Calculated properties

With mBJ, we obtain for a Bi atom occupying a Mg lattice site in MgZn₃O₄ (#156) (1 of 4 replaced) a calculated widest gap near the Fermi level of 2.665 eV and a calculated gap between filled and empty levels of 0.000 eV. Experimentally, MgZn3O4 (alloy, P63mc) has a band gap of 3.83 eV (film, optical absorption). Calculations on a C atom occupying a N lattice site in Hf₂N₂S (#164) (with 25% carbon) with HSE06 yield a calculated widest gap near the Fermi level of 0.466 eV, a calculated gap between filled and empty levels of 0.000 eV, a net spin moment of the cell of 0.920 μB and a largest spin moment on one atom of 0.414 μB. With PBEsol, we obtain for a Hf atom occupying a Zr lattice site in BaSrZr₂O₆ (#121) (1 of 8 replaced) a calculated widest gap near the Fermi level of 3.580 eV and a calculated gap between filled and empty levels of 3.580 eV. With AM05, we obtain for kesterite Cu₂ZnSnSe₄ a calculated widest gap near the Fermi level of 0.514 eV. Measurements on Cu2ZnSnSe4 (I-4) find a band gap of 1.04 eV.